| crystal | space group | case | functional | remark | result | experiment |
|---|---|---|---|---|---|---|
| K3OsS4 | I4/mmm | on the lattice of Rb3OsS4 | TASK | - | DOS within ~0.2 eV of E<sub>F</sub> 0.652 states/eV per atom; spin polarization ratio near the Fermi energy 61.09 %; largest single-site spin moment (m<sub>max</sub>) 0.972 μ_B | - |
| AlCr | Fd-3m, no. 227 | (110) biaxial strain, ε = +3% | DFT (LDA) | - | volume per atom 12.4 Å³ per atom | - |
| ZnCuO<sub>2</sub> | P3m1, no. 156 | - | r2SCAN+D3(BJ) | - | DOS within ~0.2 eV of E<sub>F</sub> 0.656 states/eV per atom; mean Fermi speed 2.240 10⁵ m/s | - |
| AlCu<sub>2</sub>Pt<sub>2</sub> | R-3m, no. 166 | - | r2SCAN+rVV10 | - | formation energy -0.14 eV/atom | - |
| Au<sub>4</sub>PdCa<sub>5</sub> | P4/mmm, no. 123 | - | DFT-PBEsol | - | formation energy -0.73 eV/atom | - |
| Pd<sub>6</sub>MnTa | P4/mmm, no. 123 | - | DFT-PBEsol | doubtful | magnetocrystalline anisotropy energy (positive for an easy axis) 0.027 meV per atom; MAE per unit volume (positive for easy-axis anisotropy) 0.297 MJ/m³ | - |
| BiCs<sub>4</sub>SbO<sub>5</sub> | Cm, no. 8 | - | mBJ | - | energy at which optical absorption first reaches 10 per micrometre 3.757 eV; reflectance at 589 nm 8.454 %; real refractive index (589 nm) 1.820; imaginary part of the refractive index at 589 nm 0.000; real refractive index (193 nm) 1.820; imaginary part of the refractive index at 193 nm 0.640 | - |
| CoTi<sub>2</sub> | I4/mmm, no. 139 | +2.4% strain along [110], no Poisson relaxation | HSE03 | - | computed energy band gap 0.00 eV | unstrained CoTi2 (Fd-3m): band gap 0 eV (a metal, no gap) |
| CoRhMnSi | F-43m, no. 216 | (001) biaxial strain, ε = -3% | DFT-r2SCAN | - | volume per atom 11.9 Å³ per atom | - |
| Au<sub>3</sub>Ir<sub>3</sub>Mo<sub>2</sub> | Pmmn, no. 59 | - | MACE-MPA-0 (machine-learned potential) | - | G<sub>VRH</sub> 79.44 GPa; VRH Young's modulus 211.7 GPa; Poisson's ratio (Hill) 0.333; aggregate compressional wave velocity V<sub>P</sub> 4.223 km s⁻¹; S-wave velocity of the polycrystalline material 2.115 km s⁻¹; θ<sub>D</sub> from elastic constants 280.9 K | - |
| RuIrO<sub>3</sub> | Pm-3m, no. 221 | - | DFT-r2SCAN | - | mean NN distance 2.102 angstrom; a-axis length 3.882 angstrom; average of the 12 shortest interatomic distances from the Ir site 2.745 angstrom | - |
| perovskite AlTi<sub>3</sub>N | - | uniaxially strained by +2.4% along [001] | DFT-r2SCAN | - | volume per atom 14.0 Å³ per atom | - |
| PdCoSrO<sub>6</sub> | P-31m, no. 162 | uniaxially strained by +2% along [0001] | DFT-PBEsol | - | largest single-site spin moment (m<sub>max</sub>) 1.130 μ_B | - |
| ScCa<sub>2</sub>AsO<sub>6</sub> | Fm-3m, no. 225 | - | SevenNet-0 (machine-learned potential) | without LO-TO splitting | highest optical phonon frequency at Γ 850 cm-1 | - |
| GeSc<sub>2</sub>Se<sub>4</sub> | - | 2D sheet | DFT-r2SCAN | doubtful | ionisation energy 5.21 eV | - |
| Sr6In2O | Fm-3m | -1% uniaxial strain along [111] | HSE12s | - | DOS within ~0.2 eV of E<sub>F</sub> 1.042 states/eV per atom; E(ε) − E(0) 0.558 meV per atom; uniaxial stress σ (positive in tension) -0.537 GPa | - |
| Al<sub>3</sub>Co<sub>4</sub>Si | R3, no. 146 | - | DFT-r2SCAN | - | volume per atom 11.4 Å³ per atom | - |
| SnCd<sub>5</sub>S<sub>5</sub>Se | P3m1, no. 156 | - | DFT-PBEsol | - | formation energy -0.51 eV/atom | - |
| Al<sub>3</sub>Ga<sub>5</sub>Se<sub>7</sub>S | P3m1, no. 156 | - | HSE06+D3 | - | computed min. direct gap 1.820 eV; hole effective mass m<sub>h</sub>* harmonically averaged over directions 0.720 mₑ | - |
| ZrTi<sub>5</sub> | Amm2, no. 38 | - | DFT-r2SCAN | - | computed energy band gap 0.00 eV | - |
| AlCuMg<sub>2</sub>S<sub>4</sub> | I-42m, no. 121 | in the unit cell of Mg<sub>2</sub>CuAlSe<sub>4</sub> | DFT-r2SCAN | - | mean NN distance 2.419 angstrom; average of the 4 shortest interatomic distances from the S site 2.496 angstrom | - |
| CuCo3Al2 | P4/mmm | - | DFT (LDA) | - | magnetic moment 0.13 μB/atom | - |
| FeSc<sub>2</sub>BaO<sub>6</sub> | R-3, no. 148 | - | HSE03 | - | magnetic moment 0.20 μB/atom | - |
| In<sub>4</sub>PdSc<sub>5</sub> | P4/mmm, no. 123 | - | DFT-HSE06 | doubtful: it includes the strain energy of another functional's geometry | formation energy -0.62 eV/atom | - |
| Hg<sub>5</sub>STe<sub>4</sub> | Imm2, no. 44 | (010) biaxial strain, ε = +1% | DFT-r2SCAN | - | volume per atom 33.9 Å³ per atom | - |
| Al<sub>3</sub>Y<sub>9</sub>SO<sub>2</sub> | P-3m1, no. 164 | uniaxially strained by +1.5% along [0001] | PET-OMat-S (machine-learned potential) | - | E(ε) − E(0) 1.413 meV per atom; uniaxial stress σ (positive in tension) 1.306 GPa | - |
| Ir<sub>4</sub>Ti<sub>3</sub>Mg | R-3m, no. 166 | - | vdW-DF-C09 | - | DOS within ~0.2 eV of E<sub>F</sub> 1.177 states/eV per atom | - |
| rhombohedral RbLaSe2 | R-3m | on the lattice of RbLaS2 | DFT-PBEsol | - | hole effective mass m<sub>h</sub>* harmonically averaged over directions 0.545 mₑ; G<sub>VRH</sub> 24.58 GPa; VRH Young's modulus 64.26 GPa; stiffness matrix element C11 91.29 GPa; stiffness matrix element C12 33.98 GPa | - |
| Pb2Hg3Te5 | I-4m2 | - | DFT-r2SCAN | - | volume per atom 40.4 Å³ per atom | - |
| C<sub>10</sub>H<sub>10</sub>F<sub>6</sub>ClN<sub>2</sub>P | C2/m, no. 12 | - | rVV10 | - | computed min. direct gap 4.226 eV | - |
| YbAsO4 | I41/amd | +3% uniaxial strain along [001] | DFT-PBEsol | - | volume per atom 12.7 Å³ per atom | unstrained YbAsO4 (I41/amd): volume 12.64 Å³/atom (293 K, diffraction) |
| Sr<sub>2</sub>BaO<sub>3</sub> | C2/c, no. 15 | - | MACE-MPA-0 (machine-learned potential) | - | S-wave velocity of the polycrystalline material 2.998 km s⁻¹; θ<sub>D</sub> from elastic constants 371.5 K | - |